Calculated properties

At the PET-MAD-S 1.6 (machine-learned potential) level, triclinic ZnAg2AsSe3S (space group P1) shows an E_form of -0.3 eV/atom. At the DFT (r2SCAN) level, rhombohedral Al2PtSr (space group R-3m) shows an E_form of -0.8 eV/atom. According to DFT (r2SCAN), hexagonal Sn4Mn6LaGe2 (space group P6/mmm) (remark: doubtful) has an E_form of -0.2 eV/atom. According to DFT (PBEsol), orthorhombic Al3MoTi2 (space group Cmmm) has an E_form of -0.4 eV/atom. At the r2SCAN+SOC level, Heusler YCu2In (space group Fm-3m) (remark: doubtful: it includes the strain energy of another functional's geometry) shows an E_form of -0.4 eV/atom. According to PET-OMAD-S (machine-learned potential), triclinic CdAg2SiSTe3 (space group P1) has an E_form of -0.2 eV/atom. According to DFT (PBEsol), orthorhombic NiCoFe (space group Pnma) has an E_form of 0.0 eV/atom. Measurements on Ag3AsO4 (P-43n) find a formation enthalpy of -634 kJ/mol (powder, 298 K, tabulated standard enthalpy). At the optB88-vdW level, rhombohedral Ag3AsO4 (space group R3c) shows an E_form of -0.7 eV/atom. According to OFR2, monoclinic Ir2Ru2La2As3P (space group C2) (remark: doubtful: it includes the strain energy of another functional's geometry) has an E_form of -0.9 eV/atom. According to DFT (PBEsol), rhombohedral HfZnO3 (space group R-3) has an E_form of -2.7 eV/atom. At the DFT (PBEsol) level, trigonal TiHfN (space group P3m1) shows an E_form of -1.3 eV/atom. At the DFT (PBEsol) level, orthorhombic WTi (space group Cmme) shows an E_form of 0.0 eV/atom. At the DFT (r2SCAN) level, tetragonal NiCo5V2 (space group I4/mmm) (remark: doubtful) shows an E_form of -0.1 eV/atom. According to rSCAN, tetragonal Mg2GePbP4 (space group I-4) has an E_form of -0.3 eV/atom. At the DFT (PBEsol) level, tetragonal ZnRhMg (space group I4/mmm) shows an E_form of -0.3 eV/atom. At the DFT (r2SCAN) level, stannite CuZn2InS4 (space group I-42m) shows an E_form of -0.8 eV/atom. According to hybrid DFT (HSE06), trigonal Zn3Cd2MgO6 (space group P31m) (remark: doubtful: it includes the strain energy of another functional's geometry) has an E_form of -1.5 eV/atom. According to DFT (r2SCAN), wurtzite-derived Mg2SbN3 (space group Cmc21) has an E_form of -0.5 eV/atom. According to DFT (PBEsol), tetragonal Ga11ZnTi4 (space group P4mm) has an E_form of -0.4 eV/atom. At the BEEF-vdW level, Ag2ZnSiSe2Te2 (space group Fmm2) shows an E_form of -0.2 eV/atom. At the PET-OMat-S (machine-learned potential) level, Au4Sn3Sb (space group Pmm2) shows an E_form of -0.1 eV/atom. At the r2SCAN+D3(BJ) level, InGa5TeSe2S3 (space group Cm) shows an E_form of -0.7 eV/atom. At the SevenNet-l3i5 (machine-learned potential) level, monoclinic Sn2Sb3O10 (space group C2/m) shows an E_form of -1.4 eV/atom. At the hybrid DFT (HSE06) level, orthorhombic Sn2BaO3 (space group Pca21) (remark: doubtful: it includes the strain energy of another functional's geometry) shows an E_form of -1.8 eV/atom. According to DFT (r2SCAN), tetragonal AlPt2CaGe (space group P4/nmm) has an E_form of -1.0 eV/atom. According to hybrid DFT (HSE06), orthorhombic GaIrYLa (space group Amm2) (remark: doubtful: it includes the strain energy of another functional's geometry) has an E_form of -0.8 eV/atom. According to DFT (LDA), BaMgInGa3 (space group P3m1) (remark: doubtful: it includes the strain energy of another functional's geometry) has an E_form of -0.4 eV/atom. According to SOGGA, monoclinic ReW2S5Se (space group Cm) (remark: doubtful: it includes the strain energy of another functional's geometry) has an E_form of -0.7 eV/atom. At the DFT (r2SCAN) level, a 2D sheet of trigonal Ni2SeS3 (space group P-3m1) (1-layer) (remark: doubtful: it includes the strain energy of another functional's geometry) shows an E_form of -0.3 eV/atom. According to r2SCAN+SOC, orthorhombic Cu4La2GeSbP2 (space group I212121) (remark: doubtful: it includes the strain energy of another functional's geometry) has an E_form of -0.7 eV/atom. According to DFT (r2SCAN), Hf5ZrZn2O2 (space group Amm2) has an E_form of -1.2 eV/atom. At the hybrid DFT (HSE06) level, cubic CdMg7Si4 (space group P-43m) (remark: doubtful: it includes the strain energy of another functional's geometry) shows an E_form of -0.1 eV/atom.